ZrTe3O8 (space group Ia-3) by r2SCAN+rVV10 => atomization energy per atom 4.83 eV atom⁻¹
rock-salt RbF (space group Fm-3m) by LDA => maximum Gamma-point phonon wavenumber with the LO-TO correction 286 1/cm, νLO(Γ) 286 1/cm [measured: zone-centre LO phonon = 289 cm⁻¹ (rock salt)]
NaInO2 (space group R-3m) by rev-vdW-DF2 => a-axis lattice constant 3.261 angstrom, lattice parameter c 16.404 angstrom [measured: a = 3.235 Å (rhombohedral delafossite, hexagonal setting)]
barite-type CrBaO4 by rev-vdW-DF2 => a-axis lattice constant 9.090 angstrom, lattice parameter b 5.525 angstrom, lattice parameter c 7.320 angstrom [measured: a = 9.103, b = 5.526, c = 7.337 Å (diffraction, on the paper's own axes)]